Computed values

monoclinic N4SiSnZn2 (space group #7) by GGA-PBEsol -> harmonic mean of the directional hole effective masses 0.527 m_0
cubic calcium magnesium silicide (CaMgSi) (space group #216) by GGA-PBE -> average volume per atom 25.6 Å³/atom [expt.: CaMgSi (Pnma): volume = 22.68 Å³/atom (100 K, diffraction)]
cubic barium iron oxide (BaFeO3) (space group #221) by GGA-PBEsol -> total magnetic moment per atom 0.72 μB per atom [expt.: saturation moment per atom = 0.7 μB (cubic perovskite, powder, in a saturating field, magnetisation)]
Fe3PtNi2 (space group C2/m) by EAM (force field) (remark: without LO-TO splitting) -> highest Γ-point phonon frequency 285 cm⁻¹
hexagonal niobium tungsten sulfide (NbWS4) (space group #187), neutral S vacancy (next to 3 Nb), 24-atom cell by GFN1-xTB (tight binding) -> DOS within ~0.4 eV of EF 0.434 states/eV per atom
boron nitride (BN), neutral N-on-B antisite in a sheet, 32-atom cell by GGA-PBEsol -> thickness excluding van der Waals radii 0.571 Å, average displacement of first-nearest-neighbor atoms away from the defect site -0.049 Å, maximum displacement of a host atom from its unrelaxed position 0.088 Å
monoclinic barium gold lead oxide (BaAu2PbO4) (space group #12), (010) surface plane, 5.7 Å film by GGA-PBE -> average nearest-neighbor distance 2.078 Å, slab thickness d between the centres of the outermost atoms 3.850 Å, shortest interatomic contact 1.938 Å
zinc-blende gallium mononitride by GGA-PBEsol -> unit cell dimension a 4.498 Å, volumetric mass density 6.111 g/cc, average nearest-neighbor distance 1.948 Å, mean nearest-neighbour (NN) distance of nitrogen for a coordination number of 4 1.948 Å [expt.: a = 4.5 Å (cubic), density = 6.095 g/cm³ (zincblende)]
Sr2NbTiO6 (space group P4/mmm), neutral O vacancy (next to 2 Ti), 30-atom cell by PBEsol+U -> DOS within ~0.4 eV of EF 0.295 states/eV per atom
monoclinic N8Si3Zr3 (space group #6) by GGA-PBEsol (remark: doubtful) -> me* 0.89 m_0
HfTiO4 (space group P21212), (010) surface, 7.6 Å film by PET-OMat-S (machine-learned potential) -> E_surf 1.20 J m⁻²
tetragonal lead titanium tin oxide (Pb2TiSnO6) (space group #107), neutral Sn interstitial, 30-atom cell, from the pure elements by revTPSS (remark: doubtful: it includes the strain energy of another functional's geometry) -> formation enthalpy 7.06 eV
cubic strontium titanium trioxide, In-on-Ti substitution, 25% In by B3LYP -> calculated max. energy gap near EF 3.679 eV, calculated highest occupied to lowest unoccupied eigenvalue gap 0.000 eV, largest local spin magnetic moment μ_spin 0.097 μB [expt.: undoped SrTiO3 (Pm-3m): band gap = 3.2 eV (bulk)]
tetragonal lanthanum antimonide (La2Sb) (space group #139), (100) surface plane, 9.1 Å film by GGA-PBEsol -> DOS within ~0.2 eV of EF 1.323 states/eV per atom
rhombohedral carborundum (SiC) (space group #166) by LDA -> calculated max. energy gap near EF 0.303 eV, calculated highest occupied to lowest unoccupied eigenvalue gap 0.303 eV [expt.: SiC (4H, P63mc): band gap = 3.26 eV (300 K)]
orthorhombic barium platinum gold arsenide (Ba2PtAuAs2) (space group #38) by PET-MAD-S 1.6 (machine-learned potential) -> average volume per atom 26.7 Å³/atom
cubic germanium (Ge) (space group #206), (110) surface plane, 9.8 Å film, hydrogen-capped by r²SCAN -> calculated energy band gap 0.20 eV
monoclinic osmium iron boride (OsFe3B4) (space group #6) by MS2 (remark: doubtful: it includes the strain energy of another functional's geometry) -> enthalpy of formation -0.15 eV atom⁻¹
W2Mo2S5Se3 (space group Cm), sheet, 2 layers by LDA (remark: doubtful) -> ionisation energy 5.20 eV
tetragonal gadolinium dicarbide (GdC2) (space group #139), (110) surface plane, 10.4 Å film by r²SCAN+rVV10 (remark: not the ground state) -> total magnetic moment per atom 2.34 μB per atom
TaMoS4 (space group C2/m) by r²SCAN+D3(BJ) -> average interlayer distance d 6.091 Å
FePd (space group P63/mmc), (10-10) surface, 4.6 Å film by GGA-PBEsol -> average nearest-neighbor distance 2.511 Å, slab thickness d between the centres of the outermost atoms 3.383 Å, shortest interatomic contact 2.448 Å
monoclinic AsGaP2Sb2 (space group #8), atomically thin sheet, 1 layer by PBE+D3(BJ) -> cleavage energy 0.47 J m⁻²
rhombohedral magnesium cadmium zinc sulfide (MgCdZn3S5) (space group #160) by revPBE+D3(BJ) (remark: doubtful: it includes the strain energy of another functional's geometry) -> enthalpy of formation -0.95 eV atom⁻¹
monoclinic SSe3Sn2 (space group #10), Cl-on-S substitution, 1 in 4 by optB88-vdW (remark: doubtful: it includes the strain energy of another functional's geometry) -> substitution energy -0.74 eV
orthorhombic AgInBi intermetallic (space group #44), (100) surface plane, 6.4 Å film by GGA-PBEsol -> E_surf 0.40 J m⁻²
MnP-type iron(III) phosphide, neutral N interstitial, 32-atom cell, Fe-rich by GGA-PBEsol -> formation enthalpy 2.65 eV
trigonal nickel platinum oxide (Ni3PtO8) (space group #164) by rev-vdW-DF2 -> calculated energy band gap 0.57 eV
cubic lead germanide (PbGe) (space group #216), neutral Ge vacancy, 32-atom cell by r²SCAN -> DOS within ~0.4 eV of EF 0.338 states/eV per atom
rhombohedral magnesium zinc oxide (MgZnO2) (space group #166), (10-10) surface plane, 5.2 Å film by PBEsol+D3 -> ionisation energy 3.89 eV
tetragonal chromium disilicide (CrSi2) (space group #139), vanadium-on-Cr substitution, 1 in 9 by SevenNet-l3i5 (machine-learned potential) -> substitution energy 0.12 eV
BaBiFS2, atomically thin sheet by r²SCAN -> ionisation energy 5.55 eV